According to MACE-MPA-0 (machine-learned potential), Mg2Cd2S3Se (P4/mmm) has an elastic constant C44 of 34.40 GPa, a Poisson's ratio (Hill average) of 0.283, a longitudinal speed of sound in a polycrystal of 5.089 km/s, a transverse speed of sound in a polycrystal of 2.800 km/s and an elastic Debye temperature of 340.8 K.
At the GGA-PBEsol level, Cu2AlGaTe4 (Pc) shows an energy of formation of -0.27 eV per atom.
According to PET-OMat-S+D3(BJ) (machine-learned potential), InScCl6 (C2) has a bulk modulus of 15 GPa.
At the r2SCAN+D3(BJ) level, C6H2Cl2O4 (P2_1/c) (6 GPa) shows a lattice constant a of 7.259 Å, a lattice constant b of 5.335 Å, a lattice constant c of 8.768 Å, a density of 2.467 g/cm³, a mean distance to the nearest neighbour of 1.258 Å and a shortest distance from H to its first shell of neighbours of 1.002 Å. In experiments on C6H2Cl2O4 (P21/c), a = 7.534 Å (single crystal, 100 K, single-crystal X-ray diffraction, on the paper's own axes).
At the WC level, Fe4PtNi3 (C2/m) shows a density of states within about 0.2 eV of the Fermi level of 0.611 states/eV per atom, a spin polarisation near the Fermi level of -44.08 % and a largest spin moment on one atom of 2.675 μB.
According to r²SCAN, CsAgBr2 (P4/nmm) has an elastic constant C13 of 8.80 GPa, an elastic constant C33 of 33.98 GPa, an elastic constant C44 of 3.70 GPa and a Poisson's ratio (Hill average) of 0.382.
According to GGA-PBEsol, Cs2ThI6 (Fm-3m) (remark: without LO-TO splitting) has a top optical phonon of 151 cm⁻¹.
At the BEEF-vdW level, Pd8Zn2Bi (C2/m) (remark: doubtful: it includes the strain energy of another functional's geometry) shows an energy of formation of -0.31 eV per atom.
According to MS-B86bl, Ti2NbMn3 (P4/mmm) (-0.75% uniaxial deformation along [001]) has a reflectance at 589 nm of 56.81 %, a refractive index at 589 nm of 5.163, an extinction coefficient at 589 nm of 3.135, a refractive index at 193 nm of 0.733 and an extinction coefficient at 193 nm of 2.607.
According to optB88-vdW, LaYAsSb (R3m) has a volume of 29.6 Å³ per atom.
At the HSE06 level, KYbBr3 (Pm-3m) ((111) plane strained biaxially by +0.75%) (remark: 4f levels left out) shows a theoretical band gap of 5.05 eV.
According to GGA-PBEsol, SnGeSTe (Pm) (+3% uniaxial strain along [010], other dimensions held) (remark: doubtful) has a mean electron mass of 0.24 electron masses.
At the GGA-PBEsol level, ordered ZrTe0.5Se0.5 (P2_1/m) shows a volume of 21.4 Å³ per atom.
According to GGA-PBEsol, MgCdBe2Te4 (P3m1) has a volume of 27.6 Å³ per atom.
According to MACE-MPA-0+D3(BJ) (machine-learned potential), ordered In0.25Al0.75Te (P6_3mc) has an energy of formation of -0.28 eV per atom.
At the LDA level, Zr4Pt7Ge6 (Im-3m) shows a density of states within about 0.4 eV of the Fermi level of 0.736 states/eV per atom.